First-principles data

Crystal & Space group & System & Method & Result & experiment \\
\hline
L12 Pd3Sn & Pm-3m & - & r²SCAN, from the optical spectrum & plasma energy of the free electrons 2.17 eV & - \\
InBaSbO & Pmn2$_{1}$, no. 31 & - & r2SCAN & volume 29 Å³/atom & - \\
VBiPb$_{2}$O$_{6}$ & Cmc2$_{1}$, no. 36 & - & r2SCAN & net moment 0.0 μB/atom & - \\
Pd$_{2}$As & Fm$\bar{3}$m, no. 225 & - & PBEsol & volume 16 Å³/atom & Pd2As (Cmc21): volume = 14.98 Å³/atom (diffraction) \\
HfSeS & R3m & - & HSE06+D3 & calculated band gap 1.1 eV & - \\
Hf$_{3}$Sb & I$\bar{4}$, no. 82 & - & r2SCAN & density 12.28 g/cm³; energy above competing phases -64 meV/atom; cohesive energy 5.85 eV/atom; states at Fermi level 0.55 per eV per atom & density = 12.37 g/cm³ (Fe3P type, X-ray density, X-ray powder diffraction) \\
TiCa$_{2}$SiO$_{6}$ & P2$_{1}$/c, no. 14 & - & r2SCAN & energy of formation -3.3 eV/atom & - \\
ThCs$_{2}$Br$_{6}$ & Fm$\bar{3}$m, no. 225 & - & HSE06 & calculated band gap 5.2 eV & - \\
Cs$_{2}$P$_{3}$ & Fmmm, no. 69 & start: r²SCAN & GW (G₀W₀@r²SCAN) & calculated band gap 2.0 eV & - \\
PdHf$_{2}$H$_{2}$ & I4/mmm, no. 139 & - & r2SCAN & highest vibration at Γ, without the longitudinal shift 1209 cm⁻¹; lowest optical vibration 99 cm⁻¹; frequency of H in step with its own copies 1150 cm⁻¹ & - \\
CdKAs & P4/nmm, no. 129 & - & r²SCAN+rVV10, averaged at 300 K & mean hole mass 0.50 mₑ & - \\
Be$_{2}$Pd$_{2}$LaC & I4/mmm, no. 139 & - & r2SCAN & resistivity at 300 K of a square wire 8 nm wide in r2SCAN 23.8 μΩ cm & - \\
Cd$_{6}$Rb & P$\bar{3}$1m, no. 162 & - & r²SCAN+rVV10 & spin polarisation of the current, negative for the minority spin 0.0 %; root-mean-square Fermi velocity 11.67 10⁵ m/s; lowest plasma frequency of any direction 1.11 eV; resistivity times mean free path 21.5 10⁻¹⁶ Ω m²; resistivity times mean free path, along the best axis 14.7 10⁻¹⁶ Ω m²; resistivity times mean free path, along the worst axis 336.0 10⁻¹⁶ Ω m² & - \\
Laves phase Bi$_{2}$Cs & Fd$\bar{3}$m, no. 227 & - & r2SCAN & calculated band gap 0.0 eV & band gap = 0 eV (a metal, no gap) \\
Cs$_{3}$AsO$_{4}$ & Fmm2, no. 42 & - & r2SCAN & net moment 0.0 μB/atom & - \\
TaBaO$_{3}$ & Pm$\bar{3}$m, no. 221 & wavelength: 633, thickness: 200 & PBEsol & least plasma energy over polarisations 4.95 eV; width of the clear window above the lowest plasmon 0.00 eV; reflectance at 633 nm 17 %; plasmonic quality −ε1/ε2 at 633 nm 0.00; lightness L* 56; redness a* -19 & - \\